Task: estimate the DFT (r2SCAN) result for rock-salt carborundum [Fm3̄m] (uniaxial [111] strain of +2.4%).
Answer: N(E) within ~0.2 eV of EF 0.149 states/eV per atom

Q: What does DFT-PBE give for a two-dimensional (2D) nanosheet of zirconium disulphide (biaxially strained in plane by -1%)?
A: The energy difference ΔE with respect to the unstrained lattice is 2.263 meV/atom and the average in-plane stress (tensile positive) is -0.934 N/m.

Task: estimate the DFT (r2SCAN) result for molybdenum(IV) oxide [Fd3̄m] (using the MnO₂ cell parameters).
Answer: mean nearest-neighbor separation 2.032 Å and average nearest-neighbor distance at the 6-coordinate Mo site 2.032 Å

Task: estimate the revPBE result for rhombohedral barium metatitanate [R3m] ((0001) in-plane biaxial strain of +2%).
Answer: energy difference ΔE with respect to the unstrained lattice 7.463 meV/atom and mean in-plane stress σ∥ (positive = tensile) 4.264 GPa

Task: estimate the DFT (r2SCAN) result for wurtzite zinc monosulfide (uniaxial [112̄0] strain of -3.6%).
Answer: reciprocal of the direction-averaged inverse hole effective mass 0.480 m0
In the lab, unstrained ZnS (P63mc) shows a hole mass of 0.49 m_e (in the basal plane, top).

Task: estimate the PBE+rVV10L result for MoSTe [P3m1] (+1.5% (0001) biaxial strain, out-of-plane dimension fixed).
Answer: N(E) within ~0.4 eV of EF 0.122 states/eV per atom

Task: estimate the DFT-PBEsol result for a two-dimensional (2D) nanosheet of plumbous iodide.
Answer: average two-dimensional elastic modulus E2D 13.60 N/m

Task: estimate the PET-MAD-S 1.6 (machine-learned potential) result for alpha-elemental boron ((101̄0) in-plane biaxial strain of -2.4%).
Answer: volume 6.8 Å^3/atom
Measurements on unstrained B (R-3m) find a volume of 7.32 Å³/atom (diffraction).

Q: What does DFT (LDA) give for InS [I4/mcm]?
A: The volume is 23.2 Å^3/atom.
In the lab, InS (Pnnm) shows a volume of 23.29 Å³/atom (diffraction).

Task: estimate the SevenNet-0+D3(BJ) (machine-learned potential) result for SnAl₂BaO₆ [R32].
Answer: lowest optical phonon frequency at Γ (imaginary shown as negative) -217.9 1/cm

Task: estimate the DFT-PBEsol result for Cu₂Co [I4/mmm] (shear strain of +2.4% between the [001] and [100] directions).
Answer: mean nearest-neighbor separation 2.452 Å, d_min(Co–first shell) 2.452 Å and maximum first-shell bond length around cobalt 2.534 Å

Q: What does optB88-vdW give for NbYSe₄ [P6̄m2]?
A: The N(E) within ~0.2 eV of EF is 1.254 states/eV per atom.

Task: estimate the PBE+D3(BJ) result for ZrHf₂Se₆ [P3̄m1] ((0001) in-plane biaxial strain of -3%).
Answer: out-of-plane strain normal to (0001) 1.158 %

Task: estimate the MACE-MPA-0 (machine-learned potential) result for InCaRbP₂ [P4̄m2].
Answer: stiffness matrix element C11 33.21 GPa, stiffness matrix element C12 18.16 GPa, stiffness matrix element C13 13.79 GPa, stiffness matrix element C33 43.68 GPa and stiffness matrix element C44 -64.51 GPa

Task: estimate the MACE-MPA-0 (machine-learned potential) result for GeWO₅ [Amm2].
Answer: lowest optical phonon frequency at Γ (imaginary shown as negative) 80.88 1/cm

Q: What does PET-OMat-S (machine-learned potential) give for NiCo2S4 [Fd-3m] (-0.8% uniaxial strain along [110])?
A: The volume is 14.5 Å^3/atom.